Benchmark for Sr2YFe3O8 (P4/mmm)

Lattice constant c. Calculations give 11.88 Å with PBE+U. In the lab it is 11.675 Å (diffraction).

Lattice constant a. Calculations give 3.891 Å with PBE+U. Experiment gives 3.875 Å (diffraction).

Volume. Calculations give 12.34 Å³/atom with r2SCAN, 12.49 Å³/atom with r²SCAN+U and 12.85 Å³/atom with PBE+U. Measurements give 12.52 Å³/atom (diffraction).